Q: What does DFT (PBEsol) give for ordered Sn0.25Si0.75 (space group P-4m2, no. 115) (+0.75% biaxial strain in the (001) plane)?
A: The volume is 23.4 Å³ per atom.

Task: estimate the DFT (PBEsol) result for InAl2P3 (space group Imm2, no. 44).
Answer: volume 21.9 Å³ per atom

Task: estimate the PET-OMat-S (machine-learned potential) result for A-type La2O3 (-2.4% biaxial strain in the (0001) plane).
Answer: volume 16.3 Å³ per atom
As measured, unstrained La2O3 (Ia-3) has a volume of 18.62 Å³/atom (diffraction).

Task: estimate the PET-OMat-S (machine-learned potential) result for hexagonal diamond Si.
Answer: volume 20.4 Å³ per atom
In experiments on Si (Fd-3m), the volume is 20.02 Å³/atom (diffraction).

Task: estimate the DFT (PBEsol) result for A15 V3Ir.
Answer: volume 13.2 Å³ per atom
In the lab, V3Ir (Pm-3n) shows a volume of 13.70 Å³/atom (diffraction).

Task: estimate the DFT-LDA result for GaAl2P3 (space group I-4m2, no. 119) (+1.6% uniaxial strain along [001]).
Answer: volume 20.2 Å³ per atom

Q: What does DFT (PBE) give for MoAl2 (space group P4/mmm, no. 123)?
A: The volume is 19.3 Å³ per atom.

Q: What does DFT-LDA give for rock salt KBr?
A: The volume is 32.3 Å³ per atom.
In the lab, it shows a volume of 35.69 Å³/atom (diffraction).

Task: estimate the AM05 result for rock-salt TiC (space group Fm-3m).
Answer: volume 9.9 Å³ per atom
As measured, it has a volume of 10.13 Å³/atom (diffraction).

Task: estimate the revPBE+D3(BJ) result for rock salt CaSe (space group Fm-3m, no. 225) (at 6 GPa).
Answer: volume 23.0 Å³ per atom

Task: estimate the DFT (PBEsol) result for rock-salt YS (space group Fm-3m).
Answer: volume 20.3 Å³ per atom
As measured, YS (Fm-3m) has a volume of 20.65 Å³/atom (diffraction).

Task: estimate the DFT-LDA result for L12 Ni3Sn.
Answer: volume 12.0 Å³ per atom
Measurements on it find a volume of 13.03 Å³/atom (diffraction).

Task: estimate the DFT (r2SCAN) result for SiSn (space group P63mc) (+2.25% biaxial strain in the (0001) plane).
Answer: volume 28.2 Å³ per atom

Q: What does Tersoff (force field) give for β-cristobalite SiO2 (space group I-42d, no. 122) (at 2 GPa)?
A: The volume is 15.5 Å³ per atom.
Experiment gives SiO2 (P3221) at ambient pressure a volume of 12.55 Å³/atom (diffraction).

Task: estimate the DFT (PBE) result for PtAgCu2 (space group I-4m2).
Answer: volume 14.5 Å³ per atom

Task: estimate the EAM (force field) result for AgAl3 (space group I4/mmm, no. 139).
Answer: volume 16.7 Å³ per atom